Calculated properties

zinc-blende GaAs in #216, -1% biaxial strain in the (110) plane by SevenNet-0+D3(BJ) (machine-learned potential) -> volume 22.6 Å³ per atom; vs observed: unstrained GaAs (F-43m): volume 22.59 Å³/atom (diffraction)
orthorhombic Se2 Si1 in #72 by DFT (LDA) (remark: doubtful: it relaxed to a cell whose proportions differ from the given one's by over 8%) -> volume 26.3 Å³ per atom; vs observed: volume 28.25 Å³/atom (diffraction)
tetragonal zinc tin selenide (Zn2SnSe4) in #111 by OFR2 -> volume 24.9 Å³ per atom
orthorhombic silver hafnium selenide (Ag2HfSe3) in #44 by rev-vdW-DF2 -> volume 27.8 Å³ per atom
powellite (CaMoO4), +0.5% biaxial strain in the (110) plane by MACE-MPA-0 (machine-learned potential) -> volume 13.9 Å³ per atom; vs observed: unstrained CaMoO4 (I41/a): volume 12.98 Å³/atom (diffraction)
CuAgBi2O4 in C2/m by DFT (r2SCAN) -> volume 17.5 Å³ per atom
cubic HfAuIn intermetallic in #216 by SCAN -> volume 21.6 Å³ per atom
tetragonal VNb2W3 intermetallic in #123 by hybrid DFT (HSE06) -> volume 15.9 Å³ per atom
trigonal C1 In2 N1 Sc4 in #164 by DFT (PBEsol) -> volume 17.4 Å³ per atom
O3-NaCoO2, -1% biaxial strain in the (0001) plane by DFT (PBEsol) -> volume 9.2 Å³ per atom
tetragonal H1 I2 K1 in #140 by DFT (r2SCAN) -> volume 35.0 Å³ per atom
tetragonal As1 Sc1 Te1 in #129 by BEEF-vdW -> volume 22.8 Å³ per atom
tetragonal BaWO4, -1% biaxial strain in the (001) plane by DFT (r2SCAN) -> volume 16.7 Å³ per atom
tetragonal PdNi8 intermetallic in #139 by PET-OMat-S (machine-learned potential) -> volume 11.3 Å³ per atom
rhombohedral cadmium magnesium sulfide (CdMg3S4) in #160, at 0.5 GPa by HSE12 -> volume 23.1 Å³ per atom
YAg5 in F-43m by r²SCAN-L -> volume 19.8 Å³ per atom